alpha-NiS (P63/mmc) (+2% uniaxial strain along [1-100]) was studied in SevenNet-l3i5 (machine-learned potential), where its frequency of the lowest Γ-point optical mode (negative values denote imaginary frequencies) equals 75.89 1/cm.

Ba2TiZrO6 (P4/mmm) was studied in GGA-PBE, where its calculated lowest direct band-gap energy E_dir equals 1.984 eV.

GaAlS3 (Cm, #8) was studied in MACE-MPA-0 (machine-learned potential), where its formation energy equals -0.8 eV atom⁻¹.

Ga2SeS (P63mc) (+2% uniaxial strain along [1-100], other dimensions held) was studied in PBEsol+D3 (remark: doubtful), where its electron effective mass m* equals 0.14 m0.

An ultrathin sheet of FeInO2Cl2 was studied in GGA-PBEsol, where its maximum local spin moment equals 3.859 Bohr magnetons.

YInGa2O6 (R3) was studied in MACE-MPA-0 (machine-learned potential), where its elastic tensor component C44 equals 57.11 GPa, its Poisson's ratio (Hill) equals 0.304, its aggregate compressional wave velocity V_P equals 5.960 km/s, its shear sound speed (polycrystalline) equals 3.163 km/s and its θ_D from the mean sound velocity equals 463.4 K.

Al2AsSb (R3m, #160) (+2% strain applied along the [11-20] axis) was studied in PET-MAD-S 1.6 (machine-learned potential) (remark: without LO-TO splitting), where its highest optical phonon frequency at Γ equals 352 1/cm.

Within GGA-PBEsol, Ruddlesden–Popper Li2SrNb2O7 (Cmcm, #63) (ε = -1.5% along [010], all other strain components zero) is found to have a mean nearest-neighbour distance of 1.992 Å, a smallest first-neighbour distance of niobium of 1.859 Å and a largest Nb–ligand distance in the first coordination shell of 2.100 Å.

Within HSEsol, ScTaO4 (P-4m2, #115) (same cell size and shape as YTaO4) is found to have a calculated VBM–CBM gap of 4.0 eV.

Within PBE+D3, InGaP2 (P3m1, #156) is found to have a calculated VBM–CBM gap of 0.7 eV. Experimentally, Ga0.5In0.5P (alloy, F-43m) has a band gap of 1.9 eV (298 K, direct, random alloy (disordered Ga/In)).

Within GGA-PBEsol, low kalsilite (KAlSiO4) is found to have a V/N of 14 Å³/atom. Experiment gives it a volume of 14.35 Å³/atom (diffraction).

CdZnSSe (Pmc21, #26) (+1.2% strain applied along the [010] axis) was studied in GGA-PBEsol (remark: doubtful), where its static k value equals 10.

Within SevenNet-0 (machine-learned potential), TiHf2NbO8 (Pmmm, #47) (under biaxial strain of -1.2% in the (100) plane) is found to have a V/N of 12 Å³/atom.

Within GGA-PBE, Fe (I4/mmm, #139) (+1.2% strain applied along the [001] axis) is found to have an a-axis lattice constant of 2.416 Å, a unit-cell parameter c of 3.727 Å, a density ρ of 8.526 g cm⁻³, a mean nearest-neighbour distance of 2.416 Å, a smallest first-neighbour distance of iron of 2.416 Å and a largest Fe–ligand distance in the first coordination shell of 2.528 Å. Experimentally, unstrained Fe (cubic) has a density of 7.86 g/cm³ (293 K).

Rb3Bi (Fm-3m) (at 2 GPa) was studied in GGA-PBE, where its V/N equals 41 Å³/atom.

Co3Ag3Sn2 (Pmm2, #25) (under biaxial strain of -1% in the (100) plane) was studied in GGA-PBE (remark: doubtful: the k-mesh, or the interpolation on it, may be too coarse), where its magnetic moment equals 0.6 μ_B/atom.

Within MACE-MPA-0 (machine-learned potential), ZnCdSn2O6 (R3, #146) (remark: without LO-TO splitting) is found to have a highest optical phonon frequency at Γ of 585 1/cm.

InGa5Al2Se8 (P3m1, #156) (under biaxial strain of +1.5% in the (0001) plane) was studied in PBE+D3(BJ), where its electron effective mass m* equals 0.11 m0.

Within r²SCAN, CaNiSi2O6 (C2/c, #15) (remark: doubtful: it includes the strain energy of another functional's geometry) is found to have a formation energy of -2.8 eV atom⁻¹.

bracewellite (HCrO2) was studied in GGA-PBEsol (remark: doubtful: it includes the strain energy of another functional's geometry), where its formation energy equals -1.7 eV atom⁻¹. As measured, Cr2O3(H2O) (phase not stated) has a formation enthalpy of -358 kcal/mol (298 K).

Within PBE0@PBE, an ultrathin sheet of As4Se3S3 (uniaxially strained by +1% along a shortest lattice vector) is found to have a calculated lowest direct band-gap energy E_dir of 3.484 eV.

Ti2Si3C5 (P3m1, #156) (ε = +1% along [0001], all other strain components zero) was studied in GGA-PBEsol (remark: doubtful), where its electron effective mass m* equals 0.94 m0.

Within PET-OMat-S (machine-learned potential), ZnO (F-43m, #216) (+3% strain applied along the [111] axis) (remark: without LO-TO splitting) is found to have a highest optical phonon frequency at Γ of 353 1/cm. In experiments on ZnO (P63mc), the highest zone-centre phonon is 552 cm⁻¹ (the silent B1 mode, at 10 K, by inelastic neutron scattering, on a single crystal).

BiSbSeTe2 (Cm, #8) (-1.6% strain applied along the [100] axis) was studied in PBEsol+D3(BJ), where its calculated VBM–CBM gap equals 0.1 eV.

Zn2SiO4 phase II (under biaxial strain of -0.75% in the (001) plane) was studied in GGA-PBE, where its V/N equals 12 Å³/atom. Measurements on unstrained Zn2SiO4 (R-3) find a volume of 12.52 Å³/atom (diffraction).

Within GGA-PBEsol, an ultrathin sheet of PtTe2 (in-plane strain: +1%, biaxial) is found to have an ionization energy of 4.9 eV.

1T-PtSe2 (P-3m1, #164) (P = 1.5 GPa) was studied in PBE+D3(BJ), where its a-axis lattice constant equals 3.762 Å, its unit-cell parameter c equals 4.726 Å, its density ρ equals 10.12 g cm⁻³, its mean nearest-neighbour distance equals 2.520 Å, its smallest first-neighbour distance of platinum equals 2.520 Å and its largest Pt–ligand distance in the first coordination shell equals 2.520 Å. In experiments on PtSe2 (P-3m1) at ambient pressure, the density is 9.53 g/cm³. In experiments on PtSe2 (hexagonal, P-3m1) at ambient pressure, a = 3.75, c = 5.06 Å.

Within Tersoff (force field), SiGe (Pmma) (+3.6% uniaxial strain along [001], other dimensions held) (remark: without LO-TO splitting) is found to have a highest optical phonon frequency at Γ of 484 1/cm. Measurements on Si0.5Ge0.5 (diamond-type random alloy, Fd-3m) find a highest zone-centre phonon of 490 cm⁻¹ (film, 300 K, Raman scattering).

rock salt AlP was studied in RPBE, where its elastic tensor component C44 equals 43.66 GPa.

Sc2O3 (C2/m, #12) was studied in GGA-PBEsol, where its Sc-site bond distance averaged over the first neighbor shell equals 2.094 Å.

Within GGA-PBEsol, CaMgTe2 (P3m1, #156) (under biaxial strain of +1.2% in the (0001) plane) is found to have a static k value of 8.

InGa3O6 (Cm, #8) (+0.75% strain applied along the [010] axis) was studied in GFN1-xTB (tight binding), where its V/N equals 12 Å³/atom.